LuNi<sub>4</sub>As<sub>2</sub> (P4<sub>2</sub>/mnm), (301) facet, spin-restricted; r²SCAN; surface energy γ: 1.62 J m-2
MgAl<sub>2</sub>Te<sub>4</sub> (I-42m), (102) facet; r2SCAN+rVV10; surface energy γ: 0.53 J m-2
La<sub>3</sub>Bi<sub>5</sub>O<sub>12</sub> (I-43m); HSE; calculated energy band gap: 3.91 eV
Na<sub>13</sub>Nb<sub>4</sub>O<sub>17</sub> (P-1); r²SCAN; volume per atom: 12.0 Å³/atom
LiTi<sub>2</sub>TaN<sub>4</sub> (Pmma), (001) facet; r²SCAN; E<sub>vac</sub> − E<sub>F</sub>: 3.09 eV
IrSiS (P2<sub>1</sub>/c); r²SCAN; smallest principal value of the conduction-band effective mass tensor: 0.56 m₀; electron effective mass in the heaviest direction: 1.77 m₀; splitting between the lowest and next conduction bands at the conduction band minimum: 0.43 eV; minimum energy separation to the next conduction band for states near the CBM: 0.12 eV; splitting between the spin-up and spin-down conduction band minima: 0.00 eV; m<sub>h</sub>* along the lightest direction: 0.31 m₀
Sc2Rh3Bi2 (I4/mmm); r²SCAN; crystal density: 9.65 g/cm^3; energy above the convex hull of competing phases: 67 meV/atom; cohesive energy of the solid: 4.80 eV/atom; electronic density of states at the Fermi level N(E<sub>F</sub>): 0.53 per eV per atom
Ta<sub>14</sub>Nb<sub>4</sub>W<sub>6</sub>GeS<sub>3</sub> (P4mm); GGA-PBEsol; shear modulus: 80 GPa; E-modulus: 208 GPa
spinel zinc aluminum selenide; r²SCAN; volume per atom: 21.2 Å³/atom [lab value: ZnAl2Se4 (I-4): volume = 23.58 Å³/atom (diffraction)]
Ta<sub>2</sub>Te<sub>3</sub> (C2/m); r2SCAN+rVV10; formation energy per atom: -0.42 eV/atom
Ir<sub>2</sub>N (P-3m1); r2SCAN+rVV10; crystal density: 18.12 g/cm^3; cohesive energy of the solid: 6.25 eV/atom; electronic density of states at the Fermi level N(E<sub>F</sub>): 0.777 per eV per atom
copper indium telluride (P2<sub>1</sub>2<sub>1</sub>2<sub>1</sub>); r2SCAN+rVV10; net magnetic moment μ: 0.00 μB/atom